crystal, symmetry, case, theory, average volume per atom [Å3/atom], expt.
Sc3CoAl3SiGe, P-6, -, MACE-MPA-0 (machine-learned potential), 16.6, -
niobium disilicide (NbSi₂), #63, +2.4% isotropic strain within the (001) plane, PBEsol, 15.2, unstrained NbSi2 (P6222): volume 14.60 Å³/atom (diffraction)
HfW₂Si₆, #21, -, vdW-DF-C09, 14.3, -
Al6TeSe5, C2/m, -, r2SCAN, 21.0, -
Ti₂Al₃, #83, -, PBEsol, 15.7, -
Mg₂PbSiSb₄, #82, +0.8% isotropic strain within the (001) plane, PBEsol, 33.0, -
MgHgS₂, #115, -, revM06, 24.2, -
barium oxide (BaO), #194, P = 6 GPa, PET-OMAD-S (machine-learned potential), 22.4, -
SrTiN₂, #122, -, PBEsol, 15.2, -
TiNbAu, #164, -, r2SCAN, 16.9, -
half-Heusler TiPtGe, #216, P = 10 GPa, HSE06, 16.5, -
Ba₅SrTe₂Se₄, #12, -, SevenNet-l3i5 (machine-learned potential), 38.4, -
Ta₂W₂Mo, #107, -, r2SCAN, 16.5, -
Sc₆Sn₂SiTe₃, #12, P = 2 GPa, HSEsol+SOC, 23.4, -
Rb₄HI₃, #65, -, MACE-MPA-0 (machine-learned potential), 45.0, -
Ca2PtPd, Fm-3m, -, LDA, 19.7, -